DFT results

Tl₃PaS₄ (I-43m); r2SCAN+rVV10; crystallographic density Dx 7.17 g/cm³; formation energy ΔEcp relative to the most competing phases 209 meV per atom; crystal binding energy relative to isolated atoms 4.11 eV atom⁻¹
CaCO3 (P213); PBE; volume 13 A^3/atom [experimental value: CaCO3 (R-3c): volume 12.22 Å³/atom (diffraction)]
Pb₂FeO₃Cl (P2/m); PBE+U; volume 19 A^3/atom
CuTiF₇ (Imma); r2SCAN; formation energy from the elements -2.7 eV atom⁻¹
Au₄P₂S₆ (C2/m); HSE06; computed minimum direct energy gap 0.94 eV
CoHfCl₆ (P-31c); r2SCAN+U+rVV10; maximum magnetic moment on an individual atom 2.67 μB; magnetic polarization J 0.00 T; magnetic energy difference ΔE = E_other − EFM (lowest-energy other order) -1 meV per magnetic atom
Rb3FeS3 (P21/c); r2SCAN+rVV10; computed electronic band gap 1.7 eV
AuTe₂Br (Cmcm); optB86b-vdW; volume 29 A^3/atom
Cs₂CaBr₄ (I4/mmm); HSEsol; computed minimum direct energy gap 5.62 eV; crystallographic density Dx 3.69 g/cm³; formation energy ΔEcp relative to the most competing phases 3 meV per atom
Ba2CaZr2O7 (Cmc21); r2SCAN; crystallographic density Dx 5.50 g/cm³; formation energy ΔEcp relative to the most competing phases 99 meV per atom; crystal binding energy relative to isolated atoms 6.55 eV atom⁻¹
Li₃Ni₄O₈ (C2/m); r2SCAN+U; maximum magnetic moment on an individual atom 0.98 μB; magnetic polarization J 0.09 T; magnetic energy difference ΔE = E_other − EFM (lowest-energy other order) -5.2 meV per magnetic atom
Hf₂Zr₃CSb₃ (P6₃/mcm); r2SCAN; crystallographic density Dx 9.47 g/cm³; crystal binding energy relative to isolated atoms 5.80 eV atom⁻¹; electronic DOS g(EF) 0.67 per eV per atom
CuAl₂Si₄O₁₂ (C2); r2SCAN (remark: the magnetic order is undecided); maximum magnetic moment on an individual atom 0.67 μB; magnetic polarization J 0.00 T; magnetic energy difference ΔE = E_other − EFM (lowest-energy other order) 0.0 meV per magnetic atom
Na3BiO4 (Cmmm); the learned potential PET-MAD, at its own relaxed structure and not DFT's; MLIP-relaxed volume 12.86 A^3/atom; energy with respect to competing phases using a machine-learning interatomic potential 37 meV per atom [experimental value: Na3BiO4 (P2/c): volume 13.08 Å³/atom (diffraction)]
BaCO3 (I41); HSE06; computed electronic band gap 5.4 eV
PdCl₂ (P-1); r2SCAN+rVV10; formation energy from the elements -0.7 eV atom⁻¹ [experimental value: PdCl2 (phase not stated): formation enthalpy -184 kJ/mol (298 K)]
CsYHgTe₃ (Cmcm); HSE06; computed minimum direct energy gap 1.74 eV
OsO₂ (P2₁); PBEsol; volume 10 A^3/atom [experimental value: OsO2 (P42/mnm): volume 10.75 Å³/atom (diffraction)]
FeB (I4₁/amd); LDA; crystallographic density Dx 7.32 g/cm³; electronic DOS g(EF) 0.86 per eV per atom [experimental value: FeB (Pnma): density 6.75 g/cm³]
Mg₃SbAs (P3m1); HSE06; computed electronic band gap 1.0 eV
Rb₂PdC₂ (P-3m1); r2SCAN; shear elastic modulus 14 GPa; Young's modulus E 38 GPa
ZnSnF₆ (R-3); r2SCAN; crystallographic density Dx 4.66 g/cm³; formation energy ΔEcp relative to the most competing phases -78 meV per atom; crystal binding energy relative to isolated atoms 3.94 eV atom⁻¹
NiAs-type MgS; r2SCAN; shear elastic modulus 48.7 GPa; Young's modulus E 121 GPa
KMn₂AsS (Cmmm); r2SCAN; volume 23 A^3/atom
FeAl₃ (P6₃/mmc); r2SCAN; volume 14 A^3/atom
Be₃B₂O₆ (Cm); r2SCAN; computed minimum direct energy gap 7.15 eV
Mn₂Be₃Ge (P6₃/mmc); r2SCAN; total magnetic moment per atom 0.0 μ_B/atom
Sc3Au4C (Immm); r2SCAN; total magnetic moment per atom 0.1 μ_B/atom
AuIn2 (I4/mmm); r2SCAN; volume 25 A^3/atom [experimental value: AuIn2 (Fm-3m): volume 22.91 Å³/atom (diffraction)]
Ca2PtAl3 (P6/mmm); a learned potential, on a structure that the potential relaxed and DFT didn't; V_MLIP (MLIP-relaxed geometry, not DFT-relaxed) 21.91 A^3/atom; ΔEf with both energy and relaxation from an ML potential instead of DFT -0.496 eV atom⁻¹; ML-potential decomposition energy (negative if stable, structure relaxed by the potential and not by DFT) 180 meV per atom
LuAcWO₆ (P2₁/m); r2SCAN; crystallographic density Dx 8.34 g/cm³; crystal binding energy relative to isolated atoms 6.93 eV atom⁻¹
Zr₂GeTe₂ (R-3m); PBE; crystallographic density Dx 6.35 g/cm³; crystal binding energy relative to isolated atoms 5.04 eV atom⁻¹; electronic DOS g(EF) 0.32 per eV per atom